Computed values

[revPBE0] ErAgW₂O₈ (space group #12), molybdenum substitutional on tungsten (Mo_{W}) (4-fold site), 1 in every 4 substituted (remark: doubtful): calculated widest gap near the Fermi level = 4.706 eV, calculated gap between filled and empty levels = 4.706 eV
[r²SCAN] VPtGa (space group #107): volume = 14.1 Å³ per atom
[HSE06] YbMgSn (space group P31m), Ga substituting for Sn (next to 3 Mg and 6 Yb), 1 in 9 (remark: doubtful: it includes the strain energy of another functional's geometry): substitution energy = 0.91 eV
[HSE06] LaMn₄Al₈ (space group #12), germanium substitutional on aluminum (Ge_{Al}) (10-fold site), 1 in every 16 substituted (remark: not the ground state; doubtful): substitution energy = 0.30 eV
[vdW-DF-cx] BaMgY₂O₅ (space group #71) (remark: doubtful: it includes the strain energy of another functional's geometry): formation energy = -3.46 eV per atom
[optB88-vdW] Zn₃S₂Te(112̄0) slab (space group #156), film 4.0 angstroms in thickness: calculated smallest direct gap = 3.083 eV
[SOGGA] Sr₂Ir₃AgGa₄ (space group #21), mercury substitutional on gallium (Hg_{Ga}) (site 3 of 3), 1 in every 12 substituted: density of states within about 0.4 eV of the Fermi level = 0.456 states/eV per atom
[MS1] Pt₉ZnIn₂ (space group #123): density of states within about 0.4 eV of the Fermi level = 0.672 states/eV per atom
[PBEsol] Ba₂MgAs₂ (space group #36): formation energy = -1.06 eV per atom
[MS0] PbGeSi₇C (space group #6): calculated band gap = 0.00 eV
[rev-vdW-DF2] Hf₃S₅Te (space group #156), bismuth substitutional on tellurium (Bi_{Te}), 1 in every 4 substituted (remark: doubtful): density of states within about 0.4 eV of the Fermi level = 0.220 states/eV per atom
[PET-OMat-S (machine-learned potential)] Zr₄PtGa (space group #124) (remark: without LO-TO splitting): highest zone-center phonon = 207 cm⁻¹
[PET-OMAD-S+D3(BJ) (machine-learned potential)] GeS₂ (space group #137), bromine substitutional on sulfur (Br_{S}), 1 in every 16 substituted: substitution energy = 0.50 eV
[HSE06] Al₅NP₄ (space group #82), neutral phosphorus monovacancy (V_{P}), 30-site supercell: calculated widest gap near the Fermi level = 0.914 eV, calculated gap between filled and empty levels = 0.600 eV, net spin moment of the cell = 1 μB, largest spin moment on one atom = 0.062 μB
[r²SCAN] GaB₄P₅ (space group #160), aluminum substitutional on gallium (Al_{Ga}), 1 in every 4 substituted: density of states within about 0.4 eV of the Fermi level = 0.067 states/eV per atom
[r²SCAN] UAu₂Al (space group #62), lanthanum substitutional on uranium (La_{U}), 1 in every 8 substituted (remark: not the ground state): density of states within about 0.4 eV of the Fermi level = 0.818 states/eV per atom, spin polarisation near the Fermi level = 43.57 %, net spin moment of the cell = 18.79 μB, largest spin moment on one atom = 2.525 μB
[MACE-MPA-0 (machine-learned potential)] TiPdNi₄ (space group #216), neutral palladium antisite on the titanium site (Pd_{Ti}), vs. pure elements, 24 atoms/cell: formation energy = 2.27 eV
[GW (G₀W₀@PBEsol)] In2HfO5 (space group Cmcm): calculated band gap = 3.75 eV
[r²SCAN+D3(BJ)] In3Ga3S2Te4 (space group Cm): volume = 30.9 Å³ per atom
[r²SCAN+rVV10] BaAsF(010) slab (space group #12), film 8.9 angstroms in thickness: calculated band gap = 0.38 eV
[LC-ωPBE] zincblende HgS: calculated widest gap near the Fermi level = 4.984 eV, calculated gap between filled and empty levels = 4.984 eV; vs experiment: HgS (F-43m): optical gap 0.54 eV (film, absorption edge from transmission and reflection)
[r²SCAN] V₂Se₃(100) slab (space group #2), film 12.3 angstroms in thickness (remark: not the ground state): surface energy = 0.85 J/m²
[PBEsol] Pt₄PdCu₇ (space group #164): elastic constant C33 = 339.0 GPa, elastic constant C44 = 61.42 GPa, Poisson's ratio (Hill average) = 0.329
[r²SCAN] Ir₂Pt(100) slab (space group #139), film 9.6 angstroms in thickness: density of states within about 0.2 eV of the Fermi level = 1.352 states/eV per atom